Computed values

According to PET-MAD-S 1.6 (machine-learned potential), Cd3Zn3S4Se2 in P3m1, No. 156 (-1% biaxial strain parallel to (0001)) has an E(ε) − E(0) of 1.532 meV atom⁻¹ and a mean in-plane normal stress in the tension-positive convention of -1.056 GPa.

According to GGA-PBE, Fe5Mn3Pt2 in R-3m, No. 166 has a ΔHf of 0.06 eV per atom.

At the PET-MAD-S 1.6+D3(BJ) (machine-learned potential) level, ScInN2 in R-3m, No. 166 shows an isotropic shear modulus μ (Hill approximation) of 119.3 GPa, an isotropic Young's modulus in the Voigt–Reuss–Hill (VRH) scheme of 298.8 GPa, a C11 of 396.3 GPa, a C12 of 113.3 GPa, a C13 of 101.2 GPa and a C33 of 385.1 GPa.

At the GGA-PBEsol level, VMoH in Cm, No. 8 shows an electronic density of states near the Fermi level (within about 0.2 eV) of 0.402 states/eV per atom and a Fermi velocity averaged over the Fermi surface of 5.377 10⁵ m/s.

At the GGA-PBE level, BaZrNi10 in P6/mmm, No. 191 (-1% biaxial strain parallel to (0001)) shows a relative change in the (0001) interplanar spacing of 0.722 %.

At the GW (G0W0 from PBE) level, TiRuTe in F-43m, No. 216 shows a computed lowest direct band-gap energy E_dir of 1.375 eV.

At the GGA-PBE level, Hf2SnO6 in P-3m1, No. 164 (remark: doubtful: it includes the strain energy of another functional's geometry) shows a ΔHf of -2.71 eV per atom.

According to GGA-PBEsol, Hg2Be3S4Se in R3m has a ΔHf of -0.54 eV per atom.

According to DFT-LDA, Pb3P2As4Cl4 in P3m1, No. 156 (at a pressure of 6 GPa) (remark: doubtful) has an electronic density of states near the Fermi level (within about 0.4 eV) of 0.217 states/eV per atom.

At the GGA-PBEsol level, ScLuAl2O6 in Pmma, No. 51 shows a conduction-band effective mass of 1.44 m_e.

At the GGA-PBEsol level, RuCuAl12 in Amm2, No. 38 (at a pressure of 2.5 GPa) shows an electronic density of states near the Fermi level (within about 0.4 eV) of 0.408 states/eV per atom.

At the SevenNet-0 (machine-learned potential) level, SiGe in P3m1 shows a ΔHf of -0.01 eV per atom.

At the GGA-PBEsol level, PbSi9 in I-4m2, No. 119 shows a cell volume per atom of 21.6 Å³/atom.

At the GGA-PBEsol level, Hf2GeO6 in P-3m1, No. 164 (at the lattice parameters of Hf2ZrO6) shows a mh* (harmonic average over directions) of 0.946 m_e.

At the MACE-MPA-0 (machine-learned potential) level, Mg2CdPb in Pmm2 (-1% biaxial strain in the (100) plane) shows an E(ε) − E(0) of 0.503 meV atom⁻¹ and a mean in-plane normal stress in the tension-positive convention of -0.319 GPa.

At the GGA-PBEsol level, Hf2Zr2TiO10 in R-3m shows a conduction-band effective mass of 2.97 m_e.

According to PET-MAD-S 1.6 (machine-learned potential), InGaAlN3 in P3m1, No. 156 (+3.6% [0001] uniaxial strain) has an E(ε) − E(0) of 14.93 meV atom⁻¹ and an axial stress under uniaxial loading (tensile positive) of 10.87 GPa.

According to GFN1-xTB (tight binding), PbGe7 in I-42m, No. 121 (remark: without LO-TO splitting) has an ω_max(Γ) of 218 1/cm.

According to GGA-PBE, MnGeO4 in Cmmm, No. 65 (-1% biaxial strain parallel to (001)) has a net spin moment of 0.00 μ_B/atom.

According to GGA-PBEsol, CSi9 in R3m, No. 160 (remark: doubtful: it includes the strain energy of another functional's geometry) has a ΔHf of 0.19 eV per atom.

At the PET-OMAD-S (machine-learned potential) level, alpha-Ga2O3 in R-3c, No. 167 shows a cell volume per atom of 9.7 Å³/atom. In the lab, Ga2O3 (C2/m) shows a volume of 10.44 Å³/atom (273 K, diffraction).

At the r²SCAN level, W2Mo2SeTe7 in Pm, No. 6 (shear strain of +6.75% between the [010] and [001] directions) shows an electronic density of states near the Fermi level (within about 0.4 eV) of 0.250 states/eV per atom.

According to r²SCAN+rVV10, GaAl2B3N6 in P3m1, No. 156 (at a pressure of 2 GPa) has an electronic density of states near the Fermi level (within about 0.4 eV) of 0.035 states/eV per atom.

At the GGA-PBE level, CsCu3S2 in P-3m1 shows a mh* (harmonic average over directions) of 0.758 m_e.